{"compound": "orthorhombic ScInAl₂N₄", "space_group": "Cmmm, No. 65", "system": "at a pressure of 1.5 GPa", "method": "MACE-MPA-0 (machine-learned potential)", "atomic volume [A^3/atom]": 10}
{"compound": "orthorhombic SrPd₅Ga₂", "space_group": "Immm, No. 71", "system": "(100) in-plane biaxial strain of +1.2%", "method": "HSE06 hybrid DFT", "calculated E_gap [eV]": 0.0}
{"compound": "monoclinic SrScAgTe₃", "space_group": "C2/m, No. 12", "method": "r2SCAN meta-GGA", "shortest interatomic distance involving Ag [angstrom]": 2.815}
{"compound": "tetragonal K₃InF₆", "space_group": "I4/m, No. 87", "method": "HSE06 hybrid DFT", "formation energy [eV atom⁻¹]": -2.8}
{"compound": "Sr2UNiO6", "space_group": "Fm-3m", "method": "HSE06 hybrid DFT", "formation energy [eV atom⁻¹]": -2.9}
{"compound": "Pb6Ge4Se4TeS5", "space_group": "Pm", "method": "r2SCAN meta-GGA", "formation energy [eV atom⁻¹]": -0.4}
{"compound": "BaSrPb2Se4", "space_group": "P2/m", "method": "r2SCAN meta-GGA", "formation energy [eV atom⁻¹]": -1.5}
{"compound": "orthorhombic BaIrGa₂", "space_group": "Cmmm, No. 65", "method": "DFT (PBEsol)", "electronic DOS in a window of about ±0.2 eV centered on the Fermi energy [states/eV per atom]": 0.623, "structural energy difference relative to the Cmcm form [meV atom⁻¹]": 94.67}
{"compound": "MgCu5", "space_group": "P-62m", "method": "SCAN", "remark": "doubtful: it includes the strain energy of another functional's geometry", "formation energy [eV atom⁻¹]": 0.0}
{"compound": "monoclinic HfZrVTe₆", "space_group": "Cm, No. 8", "system": "ferromagnetic (110) planes stacked antiferromagnetically", "method": "r2SCAN+D3(BJ)", "electronic DOS in a window of about ±0.4 eV centered on the Fermi energy [states/eV per atom]": 0.425, "max. atomic spin moment m_s [Bohr magnetons]": 1.862, "spin polarization near E_F [%]": 2.29}
{"compound": "cubic K₂TaRuO₆", "space_group": "Fm-3m, No. 225", "method": "MACE-MPA-0 (machine-learned potential)", "remark": "not the ground state", "longitudinal wave velocity of the polycrystalline aggregate [km/s]": 6.844, "polycrystalline transverse sound velocity [km/s]": 3.781, "elastic Debye temperature θ_D [K]": 538.1}
{"compound": "trigonal Mg₂Al₂S₂Se₃", "space_group": "P-3m1, No. 164", "method": "DFT-LDA", "remark": "doubtful: it includes the strain energy of another functional's geometry", "formation energy [eV atom⁻¹]": -1.2}
{"compound": "tetragonal FeNiAg₂", "space_group": "P4mm, No. 99", "method": "optPBE-vdW", "formation energy [eV atom⁻¹]": 0.2}
{"compound": "Sc2MnAgC", "space_group": "P4/mmm", "system": "+0.75% shear strain between [001] and [110]", "method": "revTPSS", "electronic DOS in a window of about ±0.4 eV centered on the Fermi energy [states/eV per atom]": 0.613, "max. atomic spin moment m_s [Bohr magnetons]": 2.734, "strain energy per atom [meV atom⁻¹]": 0.184, "τ [GPa]": 0.459}
{"compound": "orthorhombic Ti₃Ga₅", "space_group": "Pmmm, No. 47", "method": "PBEsol+DMFT", "max. long-lived d moment (PM state) [Bohr magnetons]": 0.266, "largest instantaneous d-shell magnetic moment [Bohr magnetons]": 1.647, "quasiparticle mass enhancement": 1.201}
{"compound": "InGa2B2P5", "space_group": "R3m", "method": "MACE-MPA-0 (machine-learned potential)", "lowest zone-center optical phonon frequency (negative if imaginary) [cm-1]": 47.54}
{"compound": "cubic Ta₇Co", "space_group": "Pm-3, No. 200", "method": "DFT-LDA", "electronic DOS in a window of about ±0.2 eV centered on the Fermi energy [states/eV per atom]": 1.022}
{"compound": "hexagonal Mn₃Ga", "space_group": "P6₃/mmc, No. 194", "method": "MS-PBEl", "electronic DOS in a window of about ±0.2 eV centered on the Fermi energy [states/eV per atom]": 1.011, "spin polarization near E_F [%]": 2.54, "max. atomic spin moment m_s [Bohr magnetons]": 1.804, "experiment": "Mn3Ga (D0_22, I4/mmm): ordered moment 3.29 μB (for Mn, 2b site, total magnitude, tilted 21 deg from c-axis, neutron diffraction)"}
{"compound": "Gd2B3C2", "space_group": "Cmmm", "system": "+1.5% uniaxial strain along [001], other dimensions held", "method": "PBEsol+U", "calculated E_gap [eV]": 0.0}
{"compound": "tetragonal In₂Te₃", "space_group": "I4₁md, No. 109", "method": "r2SCAN meta-GGA", "calculated E_g (direct) [eV]": 1.670, "experiment": "In2Te3 (F-43m): smallest direct gap 1.14 eV (298 K)"}
{"compound": "monoclinic In₃TiSn₂O₆", "space_group": "C2/m, No. 12", "system": "C2/m atomic arrangement with 67% mixed pairs", "method": "vdW-DF2", "magnetic moment per atom [μ_B/atom]": 0.1}
{"compound": "C8H2Cl4O4", "space_group": "C2/m", "method": "rVV10", "atomic volume [A^3/atom]": 14}
{"compound": "orthorhombic Hf₃Pb", "space_group": "Cmcm, No. 63", "method": "HSE12s", "calculated E_gap [eV]": 0.0}
{"compound": "rhombohedral KCd₂Zn₂As₃", "space_group": "R-3m, No. 166", "method": "r2SCAN meta-GGA", "formation energy [eV atom⁻¹]": -0.4}
{"compound": "tetragonal Ta₂CrCu", "space_group": "P4/mmm, No. 123", "method": "HISS", "remark": "without LO-TO splitting", "highest Γ-point phonon frequency [cm-1]": 301}
{"compound": "Ca6Tl2O", "space_group": "Fm-3m", "method": "r2SCAN meta-GGA", "electronic DOS in a window of about ±0.2 eV centered on the Fermi energy [states/eV per atom]": 1.002, "C11 [GPa]": 27.18, "C12 [GPa]": 41.67, "C44 [GPa]": 34.55}
{"compound": "Mg3WN4", "space_group": "I-42m", "method": "r2SCAN meta-GGA", "CBM effective mass [m0]": 0.70}
{"compound": "CuAl2-type FeSn₂", "method": "MVS", "electronic DOS in a window of about ±0.2 eV centered on the Fermi energy [states/eV per atom]": 0.507, "spin polarization near E_F [%]": -33.89, "max. atomic spin moment m_s [Bohr magnetons]": 2.274, "experiment": "ordered moment 1.7 μB (for Fe, 5 K, magnetic structure in MAGNDATA)"}
{"compound": "trigonal Ni₉AuSn₂", "space_group": "P-3m1, No. 164", "method": "MACE-MPA-0 (machine-learned potential)", "remark": "without LO-TO splitting", "highest Γ-point phonon frequency [cm-1]": 212}
{"compound": "hexagonal LiSe", "space_group": "P6₃/mmc, No. 194", "method": "r2SCAN meta-GGA", "calculated E_gap [eV]": 0.5}
{"compound": "cubic LiNbRhGa", "space_group": "F-43m, No. 216", "method": "MACE-MPA-0 (machine-learned potential)", "longitudinal wave velocity of the polycrystalline aggregate [km/s]": 6.126, "polycrystalline transverse sound velocity [km/s]": 3.355, "elastic Debye temperature θ_D [K]": 457.2}
{"compound": "monoclinic Ca₂RuTaO₆", "space_group": "C2/m, No. 12", "method": "MACE-MPA-0 (machine-learned potential)", "remark": "without LO-TO splitting", "highest Γ-point phonon frequency [cm-1]": 757}